r2SCAN predicts that the (100) surface of LaRhSi2 [P21/m] (8.8 Å film) has an electronic density of states near the Fermi level (within about 0.2 eV) of 0.438 states/eV per atom. r2SCAN+rVV10 predicts that Al2In3N2P3(010) surface [No. 44] (7.7 Å thick layer) has an EA of 4.3 eV. r2SCAN predicts that LiGeBiTe3 [P3m1] has an E_form of -0.4 eV per atom. r2SCAN gives RhCa2F8(001) surface [No. 12] (12.7 Å thick layer) (remark: doubtful: two programs disagree under PBEsol) a net magnetization of 0.1 Bohr magnetons per atom. r2SCAN+rVV10+SOC gives NbRu2Al [Fm-3m] an electronic density of states near the Fermi level (within about 0.4 eV) of 0.072 states/eV per atom. HSE06 gives a neutral phosphorus vacancy defect (site 1 of 3) in Ga6N2P3As [No. 156] (cell size N_atoms = 36) (remark: doubtful: the moment doesn't fit the electron count, so bands are partly filled on this k-mesh) a computed gap between the highest occupied and lowest unoccupied levels of 0.000 eV, a total magnetic moment per cell of 1.5 Bohr magnetons and a largest atomic spin magnetic moment of 0.263 Bohr magnetons. r2SCAN+rVV10 gives a sheet of CdAt2 [No. 166] (1L) an E_form of -0.7 eV per atom. PET-OMAD-S (machine-learned potential) gives IrScY [No. 62] (remark: doubtful: it relaxed to a cell whose proportions differ from the given one's by over 8%) a bulk modulus of 97 GPa. PBEsol gives scheelite-type MoCaO4(001) surface [No. 88] (5.7 Å thick layer) a computed direct gap E_g,dir of 3.632 eV. Experiment gives bulk MoCaO4 (I41/a) a band gap of 4.76 eV (single crystal, optical absorption edge). r2SCAN gives MoW4Ta2(010) surface [No. 8] (6.7 Å thick layer) a γ_surf of 3.4 J/m2. N12 predicts that InAgPd2Sc4 [No. 166] has an electronic density of states near the Fermi level (within about 0.2 eV) of 0.720 states/eV per atom. PBEsol gives PdIrHfSc(110) surface [No. 216] (4.6 Å thick layer) a computed energy gap of 0.0 eV. r2SCAN+rVV10 predicts that cobalt replacing chromium in Ga4Cr [No. 166] (1 out of 5) has an electronic density of states near the Fermi level (within about 0.4 eV) of 0.275 states/eV per atom. HISS predicts that a sheet of BiRhBr6 [C2] (3 layers) has a computed energy gap of 3.0 eV. HSE12s predicts that lead replacing platinum in Pd2PtRu3Si3 [No. 6] (1 out of 4) has an electronic density of states near the Fermi level (within about 0.4 eV) of 0.422 states/eV per atom. PBEsol gives GaCa5(110) surface [No. 123] (10.6 Å thick layer) a workfunction of 2.9 eV. PBEsol gives MgGaVS3Se [Cm] a reflectance (589 nm) of 23.38 %, a 589 nm refractive index of 2.867, an Im(ñ) at 589 nm of 0.112, a 193 nm refractive index of 1.958 and an Im(ñ) at 193 nm of 1.565. PBEsol predicts that LiCsI2 [No. 129] has a direction-averaged hole mass m_h (harmonic mean) of 0.611 m_e, a C11 of 18.83 GPa, a C12 of 18.96 GPa, a C13 of 3.55 GPa and a C33 of 24.52 GPa. r2SCAN predicts that a neutral Ga-on-Sb antisite in RhGaSb [F-43m] (24-atom cell) has an average outward displacement of the defect's nearest neighbors of -0.033 angstrom and a maximum host-atom displacement of 0.080 angstrom. PBEsol gives IrZrAs [No. 187] an electronic density of states near the Fermi level (within about 0.2 eV) of 0.208 states/eV per atom, an average electron speed at the Fermi level of 4.726 10⁵ m/s, a modulus of rigidity (Hill average) of 86.38 GPa, an aggregate Young's modulus Y (VRH) of 226.3 GPa, a C11 of 364.1 GPa and a C12 of 211.2 GPa. PBEsol gives a neutral germanium vacancy defect (site 5 of 5) in SnGe3 [No. 5] (Sn-rich case, periodic cell with 36 atoms) (remark: doubtful: it relaxed to a cell whose proportions differ from the given one's by over 8%) a formation enthalpy of 1.8 eV. r2SCAN predicts that a neutral tantalum vacancy defect in Ir9Ta2Zr [No. 123] (24 atoms per supercell, pure elements as reference) has a formation enthalpy of 5.8 eV. r2SCAN+D3(BJ) gives a neutral potassium antisite on the calcium site in SnCaK2O4 [No. 10] (32 atoms per supercell, pure elements as reference) a formation enthalpy of 6.0 eV. mBEEF predicts that Cu2SiS2Se [No. 44] has a computed direct gap E_g,dir of 0.706 eV. PBEsol gives Co3UScGe [No. 186] an E_form of -0.4 eV per atom. mTASK predicts that AlCuNiZr(110) surface [No. 216] (6.5 Å thick layer) has an electronic density of states near the Fermi level (within about 0.2 eV) of 0.526 states/eV per atom. r2SCAN+SOC gives magnesium replacing zinc (site 3 of 3) in Zn3AuSc4 [No. 123] (1 out of 12) a substitution energy of 0.8 eV. N12 gives Sb substituting for Si in orthorhombic SiSe2 [Ibam] (1 in 16) a total magnetic moment per cell of 1 Bohr magnetons and a largest atomic spin magnetic moment of 0.194 Bohr magnetons. r2SCAN predicts that Ba5Sr5Mg2 [C2/m] has an a-axis length of 18.52 angstrom, a b-axis lattice constant of 6.283 angstrom and a c-axis length of 12.60 angstrom. HSE06 predicts that the (100) surface of MnAl [Pmma] (8.5 Å film) has an electronic density of states near the Fermi level (within about 0.2 eV) of 0.389 states/eV per atom, a spin polarisation near the Fermi level of -12.25 % and a largest atomic spin magnetic moment of 3.885 Bohr magnetons. SCAN+rVV10 gives copper replacing bismuth in Bi2SrO6 [No. 162] (1 out of 6) (remark: doubtful: it includes the strain energy of another functional's geometry) a substitution energy of 3.2 eV. r2SCAN predicts that a (100) film of CrB (thickness ≈ 9 Å) has a workfunction of 4.6 eV.